Calculated properties

- Ge3C [P3m1, no. 156]: DFT-PBE atomic volume 17.7 A^3/atom
- KNO3 [R3m]: PET-OMAD-S+D3(BJ) (machine-learned potential) atomic volume 14.5 A^3/atom; vs experiment: volume 15.04 Å³/atom (123 K, diffraction)
- Sr3CdNb2O9 [P-3m1, no. 164]: DFT-PBE atomic volume 14.3 A^3/atom
- HfMoN2 [P-6m2, no. 187], +1.2% (11-20) biaxial strain: DFT-PBE atomic volume 11.2 A^3/atom
- In3Bi [Fm-3m, no. 225]: DFT-PBEsol atomic volume 27.5 A^3/atom
- VMo3N4 [P-3m1, no. 164]: DFT-PBEsol atomic volume 9.5 A^3/atom
- TiMoAl [F-43m, no. 216]: DFT-r2SCAN atomic volume 18.8 A^3/atom
- Cu2S [I4_1/amd, no. 141], +0.75% (001) biaxial strain: DFT-PBEsol atomic volume 14.9 A^3/atom; vs experiment: unstrained Cu2S (P43212): volume 15.02 Å³/atom (diffraction)